Simulation summary

r2SCAN meta-GGA predicts that Mo2O5 (I-4) has a volume of 13.1 Å³ per atom. r2SCAN meta-GGA gives PdPb2 (I4/mcm) a volume of 23.6 Å³ per atom. When it is measured, the volume is 22.95 Å³/atom (diffraction). r2SCAN+U gives KNiSbO4 (Cm) a volume of 14.4 Å³ per atom. r2SCANh predicts that TlGa28Al3O48 (P1) has a volume of 10.4 Å³ per atom.